Calculated properties

Calculations on PdIr₂Si₃ (#99) with SevenNet-l3i5 (machine-learned potential) (remark: doubtful: it relaxed to a cell whose proportions differ from the given one's by over 8%) yield a lowest q = 0 optical phonon frequency ν_opt (minus sign if imaginary) of 38.39 cm⁻¹.
With HSE06@PBE, we obtain for ordered Mg₀.₅Zn₀.₅O (#156) (-1% uniaxial strain along [1-100]) a computed band gap of 3.45 eV. When Mg0.5Zn0.5O (alloy) is measured, the band gap is 4.5 eV (film).
Calculations on Zr2MoN3 (P-3m1) with PBEsol yield a N(E) within ~0.2 eV of E_F of 0.510 states/eV per atom.
With PBEsol, we obtain for CoNi2Ge6 (I4/mmm) a N(E) within ~0.2 eV of E_F of 0.401 states/eV per atom.
With r2SCAN, we obtain for ordered Sc₀.₄In₀.₂Ga₀.₄N (#160) a directional harmonic mean hole mass ⟨1/m_h*⟩⁻¹ of 0.666 m0.
Calculations on AlB₃N₄ (#44) (at 8 GPa) with PBE+D3(BJ) yield a V/N of 8.5 Å3/atom.
With PET-OMat-S (machine-learned potential), we obtain for AgCu2Al2 (R3m) a V/N of 14.6 Å3/atom.
With SCAN, we obtain for wurtzite CdSe (+2% uniaxial strain along [0001]) an E_strained − E_unstrained of 1.465 meV atom⁻¹ and a uniaxial stress σ (positive in tension) of 1.089 GPa.
Calculations on NaCuO (#139) (+2% biaxial strain in the (001) plane) with MACE-MPA-0 (machine-learned potential) yield a V/N of 16.2 Å3/atom. Experimentally, unstrained NaCuO (I4/mmm) has a volume of 15.27 Å³/atom (diffraction).
With PBE, we obtain for Al2SbAs (R3m) (-2.4% biaxial strain in the (0001) plane) a V/N of 25.9 Å3/atom.
Calculations on Mo₃NbN₄ (#221) with PBE (remark: without LO-TO splitting) yield a highest Γ-point phonon frequency of 384 cm⁻¹.
Calculations on GaB₂As₃ (#156) with PBEsol yield a V/N of 16.3 Å3/atom.
With PET-MAD-S 1.6 (machine-learned potential), we obtain for Cu₂PbGeSe₄ (#82) a C11 of 62.45 GPa, a C12 of 45.65 GPa, a C13 of 48.36 GPa, a C33 of 66.40 GPa and a C44 of -26.20 GPa.
With PBE, we obtain for ordered Sc₀.₇₅Ga₀.₂₅N (#221) a compression modulus of 194 GPa.
With PBE, we obtain for MgZn₂Se₃ (#71) (remark: doubtful) a N(E) within ~0.2 eV of E_F of 0.089 states/eV per atom.
With SevenNet-l3i5+D3(BJ) (machine-learned potential), we obtain for zinc blende InP (+2.4% biaxial strain in the (001) plane, other dimensions held) a lowest q = 0 optical phonon frequency ν_opt (minus sign if imaginary) of 321.6 cm⁻¹.